Pt2S6SeTeTi2 (Cm) by rVV10 -> volume 21.0 Å³ per atom
HfRe3S6Te2 (P3m1) by r2SCAN+D3(BJ) -> volume 20.5 Å³ per atom
HfTiMnPd (P4mm) by DFT (r2SCAN) -> volume 15.5 Å³ per atom
Al3GaIn2P6 (P1) by SCAN+rVV10 -> volume 21.8 Å³ per atom
BaFGe (R-3m) by DFT (LDA) -> volume 22.8 Å³ per atom
AlF4Rb (P4/mmm) by hybrid DFT (HSE06) -> volume 14.3 Å³ per atom [experimental value: volume 14.07 Å³/atom (diffraction)]
BaBi2Hf (R-3m) by MS-PBEl -> volume 33.9 Å³ per atom
CaCu2PSi (I4mm) by optB88-vdW -> volume 16.2 Å³ per atom
Cs3SO4Br (P-43m) by MS2 -> volume 31.0 Å³ per atom
AlAs5B2Ga2 (R3m) by r2SCAN0+SOC -> volume 18.8 Å³ per atom
ZrNbAlC (P-6m2) by r2SCAN-L -> volume 15.8 Å³ per atom
Pb5SSeTe3 (R3m) by DFT (PBEsol) -> volume 30.7 Å³ per atom